Computed values

Task: estimate the r2SCAN+rVV10 result for Gd(NO3)3 (#14).
Answer: effective mass of holes in the b direction 12 m0, effective mass of holes along c* 15 m0 and mh* along a 33 m0

Task: estimate the r2SCAN+rVV10 result for Cs2BiInBr6 (P21/c).
Answer: energy separation between the two highest valence bands 0.43 eV

Q: What does r2SCAN+rVV10 give for pilsenite (Bi4Te3) (#166) (remark: metallic, and in good metals electrons carry most of the heat)?
A: The B/G is 1.66, the longitudinal sound velocity vL is 2.81 km/s, the transverse speed of sound is 1.62 km/s, the Debye sound velocity vD is 1.80 km/s, the ΘD is 165 K and the minimum lattice contribution to the thermal conductivity is 0.32 W/mK.

Q: What does r²SCAN give for Li3TmSc2Se6 (#12)?
A: The energy separation between the two highest valence bands is 0.00 eV.

Q: What does r²SCAN give for NiRu2Rh2 (C2/c)?
A: The on-site magnetic moment m_Ni is 0.53 μB, the on-site magnetic moment m_Ru is 0.11 μB and the on-site magnetic moment m_Rh is 0.14 μB.

Task: estimate the r2SCAN+rVV10 result for chalcopyrite GaSb0.5As0.5.
Answer: formation energy per atom -0.31 eV per atom

Task: estimate the r²SCAN result for Co2IrPd (#166).
Answer: on-site magnetic moment m_Co 2.16 μB, on-site magnetic moment m_Ir 0.58 μB and on-site magnetic moment m_Pd 0.30 μB

Q: What does r²SCAN give for CuAuSb3 (#188)?
A: The volume is 22.6 Å³ per atom.

Q: What does r2SCAN+U+rVV10 give for Cs2LiMoCl6 (#166)?
A: The Bader partial charge averaged over Cs sites is 0.88 e, the Bader partial charge averaged over Li sites is 0.92 e, the Bader partial charge averaged over Mo sites is 1.74 e and the Bader partial charge averaged over Cl sites is -0.74 e.

Task: estimate the r2SCAN+rVV10 result for gallium oxybromide (GaOBr) (#29).
Answer: electron band mass 0.38 m0

Task: estimate the r2SCAN+rVV10 result for Fr2PdBr5 (P4/mmm).
Answer: energy above the hull (EAH) 0.0 meV/atom and ρ_calc 5.22 g/cc

Q: What does r²SCAN give for Ti7Ga2 (#164)?
A: The real part of the dielectric constant at a wavelength of 633 nm is 5.4 and the optical dielectric constant (imaginary part, 633 nm) is 23.

Task: estimate the r2SCAN+rVV10 result for FrCaPS4 (#11).
Answer: energy separation between the two highest valence bands 0.11 eV

Q: What does r2SCAN+rVV10 shifted to the HSE06 gap give for CsCrP2Se6S (#5)?
A: The long-wavelength index of refraction is 2.47, the ion-clamped dielectric constant is 6.09, the RI at 589 nm is 2.72, the optical birefringence (λ → ∞) is 0.203, the double refraction for 589 nm light is 0.318 and the photon energy at which the direct absorption coefficient reaches 1 μm⁻¹ is 2.54 eV.

Q: What does r2SCAN+U shifted to the HSE06 gap give for NaTlUBr6 (#163)?
A: The long-wavelength index of refraction is 1.82, the ion-clamped dielectric constant is 3.32, the RI at 589 nm is 1.87, the optical birefringence (λ → ∞) is 0.000, the double refraction for 589 nm light is 0.000 and the Abbe value is 19.

Q: What does r²SCAN give for CaCuAu4Ga2 (#166)?
A: The interband part of Im ε(ω) at a photon energy of 0.5 eV is 66, the interband part of Im ε(ω) at a photon energy of 0.75 eV is 36, the interband part of Im ε(ω) at a photon energy of 1 eV is 31, the interband part of Im ε(ω) at a photon energy of 1.25 eV is 27, the interband part of Im ε(ω) at a photon energy of 1.5 eV is 22 and the interband part of Im ε(ω) at a photon energy of 2 eV is 15.

Task: estimate the r2SCAN+rVV10 result for ZrSn2F8 (#12).
Answer: formation energy per atom -3.15 eV per atom

Task: estimate the r2SCAN+U+rVV10 result for CrF4 (C2/c).
Answer: bulk modulus 26 GPa

Q: What does r2SCAN+rVV10 give for C14H12Cl2Te2 (#15)?
A: The Vzz at the Te nucleus is -91.5 ×10²¹ V/m², the tellurium electric field gradient (EFG) asymmetry parameter is 0.39, the Vzz at the Cl nucleus is 34.1 ×10²¹ V/m², the chlorine electric field gradient (EFG) asymmetry parameter is 0.00, the magnitude of the Cl quadrupole coupling constant is 67.3 MHz and the position of the highest-frequency peak in the chlorine NQR spectrum is 33.7 MHz.

Task: estimate the r²SCAN result for Ca2LaZn2In2 (#166).
Answer: ρ × λ (worst axis) 39.4 ×10⁻¹⁶ Ω m²

Task: estimate the r2SCAN+rVV10 result for Hg3PuTe2F6 (C2/m).
Answer: μ_0M_s 0.20 T

Q: What does r²SCAN give for LaWO4F (#12)?
A: The m*_DOS (electrons) is 1.5 m0, the conduction-band effective DOS at 300 K is 4.5e+19 cm⁻³, the splitting between the lowest and second-lowest conduction bands is 0.24 eV, the hole effective mass is 21 m0, the valence-band density-of-states effective mass is 15 m0 and the effective density of states in the valence band at 300 K is 1.4e+21 cm⁻³.

Q: What does r²SCAN give for Ag3CuS2 (#1)?
A: The volume is 20.9 Å³ per atom.
Measurements on Ag3CuS2 (I41/amd) find a volume of 18.41 Å³/atom (diffraction).

Q: What does r²SCAN give for ordered Ta0.5Nb0.5Ir3 (#123) (remark: metallic, and in good metals electrons carry most of the heat)?
A: The B/G is 1.52, the longitudinal sound velocity vL is 5.70 km/s, the transverse speed of sound is 3.37 km/s, the Debye sound velocity vD is 3.74 km/s, the ΘD is 453 K and the minimum lattice contribution to the thermal conductivity is 1.1 W/mK.